1. Zn2Cd2S2SeTe (Aem2): LAK (remark: doubtful: it includes the strain energy of another functional's geometry) E_form -0.82 eV/atom
2. Ti3Ru intermetallic (Fm-3m), at p = 10 GPa: vdW-DF-cx magnetic moment per atom 0.00 Bohr magnetons per atom
3. TaCoIr intermetallic (Pmmm): r2SCAN meta-GGA unit-cell parameter a 3.774 Å, lattice parameter b 3.779 Å, lattice constant c 11.78 Å, D_calc 17.08 g/cm3, mean NN distance 2.640 Å
4. Ti2SnPtTe8 (P2/m): rev-vdW-DF2 E_form -0.40 eV/atom
5. potassium ytterbium oxide KYbO2 (R-3m), cell parameters taken from RbYbO2: mBJ (remark: doubtful) hole effective mass (harmonic mean over directions) 1.443 m_0
6. chalcopyrite ZnGeAs2, uniaxial strain ε = +1.6% along [100]: DFT (PBEsol) average volume per atom 22.6 Å^3/atom; vs measured: unstrained ZnGeAs2 (I-42d): volume = 22.40 Å³/atom (diffraction)
7. Na2H16SO12 (P-1), +2.25% biaxial strain in the (001) plane: HSE06+D3 theoretical energy gap 7.02 eV
8. C5H13Cl3N2Cd (P2_1): rVV10 (remark: without LO-TO splitting) highest Γ-point phonon frequency 3231 cm^-1
9. ZrICl (P1), P1 order: HSE06+D3 average volume per atom 28.4 Å^3/atom
10. magnesium lead selenide MgPb5Se6 (R32): r2SCAN meta-GGA average volume per atom 34.1 Å^3/atom
11. Ba2TlPCl2 (P-6m2), -2.25% uniaxial strain along [1-100]: rev-vdW-DF2 average volume per atom 34.9 Å^3/atom
12. Ru2NiGeSi2 (P4/mmm): HSE06 hybrid DFT E_form -0.50 eV/atom
13. Ca2NiGa3Al4 (P-4m2): vdW-DF3-opt1 N(E) within ~0.2 eV of E_F 0.359 states/eV per atom
14. Sn2Si2SbPAs2 (C2): WC N(E) within ~0.2 eV of E_F 0.175 states/eV per atom
15. Hf3ScBi2 intermetallic (P-4m2): DFT-LDA (remark: doubtful: it includes the strain energy of another functional's geometry) E_form -0.18 eV/atom
16. NbSn2S2Se4 (P3m1), +2.4% biaxial strain in the (0001) plane, other dimensions held: SCAN+rVV10 N(E) within ~0.2 eV of E_F 0.641 states/eV per atom, energy difference ΔE with respect to the unstrained lattice 14.79 meV per atom, average in-plane normal stress (+ tensile, − compressive) 3.802 GPa